First-principles data

r2SCAN run on MgSc2GeO6 [P2_1/c], at 15 GPa finished: calculated lowest direct band-gap energy E_dir = 5.309 eV
LDA run on ScAgSe2 [R3m], same cell size and shape as ScAgS2 finished: calculated lowest direct band-gap energy E_dir = 1.084 eV
MS2 run on cubic HfO2 finished: calculated lowest direct band-gap energy E_dir = 3.950 eV [measured: HfO2 (phase not stated): smallest direct gap 5.9 eV]
PBE0@PBE run on ZnSnO3 [R32], at 10 GPa finished: calculated lowest direct band-gap energy E_dir = 4.120 eV [measured: ZnSnO3 (R-3) at ambient pressure: optical gap 3.7 eV (at an unstated temperature, by optical absorption)]
r2SCANh run on ZrTiSe4 [P2_1] finished: calculated lowest direct band-gap energy E_dir = 1.130 eV
PBE0@PBE run on Mg4SiGe [R-3m] finished: calculated lowest direct band-gap energy E_dir = 1.972 eV
LDA run on Mg3CdO4 [P2/m], same cell size and shape as Mg3ZnO4 finished: calculated lowest direct band-gap energy E_dir = 1.982 eV
r2SCANh run on ScInN2 [P-6m2], +1.2% uniaxial deformation along [0001] finished: calculated lowest direct band-gap energy E_dir = 1.673 eV
PBEsol run on Yb2SO [P4/mmm], -2% biaxial strain parallel to (001) (remark: 4f levels left out) finished: calculated lowest direct band-gap energy E_dir = 1.714 eV
GW (G₀W₀@LDA) run on rocksalt LiCl [Fm-3m] finished: calculated lowest direct band-gap energy E_dir = 9.046 eV [measured: band gap 9.4 eV (rock salt, mostly low-temperature values)]
PBEsol run on Al5InP6 [P31m] finished: calculated lowest direct band-gap energy E_dir = 2.084 eV
HSE06@PBE run on InGaAl2P4 [Cm] finished: calculated lowest direct band-gap energy E_dir = 2.465 eV
HSEsol run on BaCaZr2O6 [P4/mmm] finished: calculated lowest direct band-gap energy E_dir = 5.114 eV
PBE run on 1T-HfSe2 finished: calculated lowest direct band-gap energy E_dir = 1.370 eV [measured: smallest direct gap 2.02 eV (1T, reflectivity)]
HSE06 run on SnGeSb4Te8, sheet, both in-plane lattice constants changed by +4% finished: calculated lowest direct band-gap energy E_dir = 0.908 eV
HSE06@PBE run on wurtzite AlSb [P63mc], -1.5% uniaxial strain along [0001] finished: calculated lowest direct band-gap energy E_dir = 1.468 eV [measured: AlSb (F-43m): smallest direct gap 2.22 eV (single crystal, 300 K, p-type, electroreflectance)]